Computed values

[PBEsol+D3(BJ)] hexagonal AgCl [P63/mmc] (remark: without LO-TO splitting): highest zone-center phonon = 244 cm⁻¹; vs lab value: AgCl (Fm-3m): highest zone-centre phonon = 119 cm⁻¹ (25 K, far-infrared reflection)
[GGA-PBEsol] rhombohedral NiSc2SiO6 [R-3] (remark: doubtful): hole mass (harmonic mean over directions) = 4.732 m_e
[r2SCAN+D3(BJ)] trigonal Sn2S2SeTe [P3m1]: volume = 25.9 Å³ per atom
[r²SCAN] Ca3BAsO3 [P63/mmc]: lattice constant a = 5.072 Å, lattice constant c = 12.12 Å, density = 3.125 g/cm³, mean distance to the nearest neighbour = 1.966 Å
[MACE-MPA-0 (machine-learned potential)] cubic ScZr3C [Pm-3m]: longitudinal speed of sound in a polycrystal = 5.691 km/s, transverse speed of sound in a polycrystal = 3.104 km/s, elastic Debye temperature = 381.5 K
[BEEF-vdW] rhombohedral BaPdNiSi [R3m]: formation energy = -0.52 eV per atom
[GGA-PBEsol] trigonal ordered InP0.875As0.125 [P3m1]: lowest optical phonon at the zone centre (negative if imaginary) = 25.36 cm⁻¹, mean lattice thermal conductivity at 300 K = 32.21 W/(m K), lattice thermal conductivity across the c axis at 300 K = 35.06 W/(m K), lattice thermal conductivity along the c axis at 300 K = 26.49 W/(m K), mean lattice thermal conductivity at 300 K with a single isotope of each element = 32.35 W/(m K)
[MS-B86bl] AuB3 [P-6m2]: volume = 9.4 Å³ per atom
[SevenNet-0 (machine-learned potential)] monoclinic Co2NiSi3P6 [C2], +1.2% isotropic strain within the (010) plane (remark: doubtful: it relaxed to a cell whose proportions differ from the given one's by over 8%): lowest optical phonon at the zone centre (negative if imaginary) = 35.85 cm⁻¹
[r2SCAN+D3(BJ)] monoclinic Hf2SnSSe5 [Cm], ε_[010] = +2%, uniaxial: lowest optical phonon at the zone centre (negative if imaginary) = 46.49 cm⁻¹
[HSE] monoclinic KLaSn2O6 [C2/m]: theoretical band gap = 4.32 eV
[LDA] rhombohedral ordered Li2S0.5Se0.5 [R-3m] (remark: doubtful: it includes the strain energy of another functional's geometry): formation energy = -1.38 eV per atom
[r²SCAN] tetragonal AlB4N5 [I-4m2], biaxially strained by -2.25% in the (001) plane, cell otherwise fixed: mean distance to the nearest neighbour = 1.588 Å, shortest distance from Al to its first shell of neighbours = 1.790 Å, longest distance from Al to its first shell of neighbours = 1.790 Å
[r²SCAN] tetragonal Lu2Hf2O5Se2 [I4/mmm]: formation energy = -3.24 eV per atom
[r²SCAN] LiZn2GaS4 [I-42m], at 15 GPa: lattice constant a = 5.146 Å, lattice constant c = 10.06 Å, density = 4.183 g/cm³, mean distance to the nearest neighbour = 2.201 Å, shortest distance from S to its first shell of neighbours = 2.190 Å, longest distance from S to its first shell of neighbours = 2.228 Å
[r²SCAN] orthorhombic InGa2N2As [Imm2], -0.75% isotropic strain within the (001) plane: lattice constant a = 3.461 Å, lattice constant b = 3.602 Å, lattice constant c = 15.29 Å, density = 6.227 g/cm³, mean distance to the nearest neighbour = 2.098 Å, shortest distance from As to its first shell of neighbours = 2.361 Å
[LDA] trigonal BAl2P2As [P3m1]: formation energy = -0.19 eV per atom
[LAK] Ca3In3S3ICl2 [Cm] (remark: doubtful: it includes the strain energy of another functional's geometry): energy of mixing from CaInSCl and CaInSI in the R3m structure = 0.873 meV/atom
[GGA-PBEsol] rhombohedral LiLuC2O6 [R-3]: mean electronic relative permittivity = 3.068, long-wavelength refractive index (mean over directions) = 1.752, birefringence (extraordinary less ordinary index) = -0.239
[HSE] tetragonal TiSiO4 [I-4], biaxially strained by +2% in the (001) plane, cell otherwise fixed: theoretical band gap = 5.58 eV
[r²SCAN] tetragonal SrYSi [P4/nmm]: volume = 30.5 Å³ per atom
[GGA-PBEsol] tetragonal AgAl3As2Te2 [P-4m2] (remark: doubtful): mean electronic relative permittivity = 9.566, long-wavelength refractive index (mean over directions) = 3.093
[r²SCAN] MgZnGe2As4 [I-4]: hole mass (harmonic mean over directions) = 0.137 m_e, highest zone-centre vibration of the computed cell = 311.0 cm⁻¹, energy of mixing from MgGeAs2 and ZnGeAs2 in the I-42d structure = 11.90 meV/atom
[rev-vdW-DF2] tetragonal TaGe2 [I4/mmm], fixed MoGe2 cell: density of states within about 0.2 eV of the Fermi level = 0.263 states/eV per atom, mean Fermi velocity = 8.059 10⁵ m/s